[DFT (PBEsol)] ScAlO3 (R3c): ΔE_f = -3.32 eV/atom
[DFT (PBEsol)] Lu2InGaO6 (#164), on the lattice of Sc2InGaO6 (remark: without LO-TO splitting): highest-frequency Γ mode without LO–TO splitting = 787 1/cm
[AM05] RhAl (rhodium aluminide) (#187): computed band-gap energy = 0.00 eV
[non-SCC DFTB (tight binding)] beta-silicon nitride, +2.4% biaxial strain in the (0001) plane: mean atomic volume = 10.8 Å^3/atom; vs experimental value: unstrained Si3N4 (P63/m): volume 10.40 Å³/atom (295 K, diffraction)
[revPBE+D3] hexagonal cadmium telluride: bulk elastic modulus = 39 GPa; vs experimental value: CdTe (zincblende, F-43m): bulk modulus 44.5 GPa
[DFT (PBE)] BiGaO3 (R-3c), on the lattice of InGaO3 (remark: without LO-TO splitting): highest-frequency Γ mode without LO–TO splitting = 738 1/cm
[DFT (r2SCAN)] HfZr3C4 (#221): mean atomic volume = 12.9 Å^3/atom
[PET-OMAD-S (machine-learned potential)] Li2MgSb (#123), on the lattice of Li2MgBi: elastic stiffness coefficient c44 = 22.01 GPa, Poisson's ratio (Voigt–Reuss–Hill average) = 0.144, longitudinal sound speed in the polycrystalline material = 4.492 km/s, transverse wave speed c_T in a polycrystalline solid = 2.898 km/s, Θ_D (elastic) = 346.0 K
[PET-OMat-S (machine-learned potential)] Pb3CdSeTe3 (#47): min. optical phonon freq. at Γ (imag. as negative) = -44.69 1/cm
[DFT (PBEsol)] TiWC (P3m1), -2% biaxial strain in the (10-10) plane: mean atomic volume = 12.0 Å^3/atom
[hybrid DFT (HSE06)] ZrTiO4 (zirconium titanate) (#119), +1.6% biaxial strain in the (001) plane, other dimensions held: computed band-gap energy = 3.50 eV; vs experimental value: unstrained ZrTiO4 (alloy, Pbcn): band gap 3.65 eV (diffuse reflectance at room temperature)
[SCAN] Sb (Pm-3m): average band velocity magnitude at E_F = 16.25 10⁵ m/s
[DFT (PBEsol)] B1 indium nitride: DOS within ~0.2 eV of E_F = 0.021 states/eV per atom, shear modulus (VRH average) = 104.9 GPa, Hill-averaged Young's modulus = 263.2 GPa, elastic stiffness coefficient c11 = 287.8 GPa, elastic stiffness coefficient c12 = 124.8 GPa, elastic stiffness coefficient c44 = 124.1 GPa
[LAK] HfNb3O8 (#21), on the lattice of HfTi3O8: DOS within ~0.4 eV of E_F = 0.650 states/eV per atom
[DFT (PBE)] HfMoNb2N4 (#25): ΔE_f = -1.18 eV/atom
[DFT (PBEsol)] CuIn2Se3Br (P1): computed band-gap energy = 0.51 eV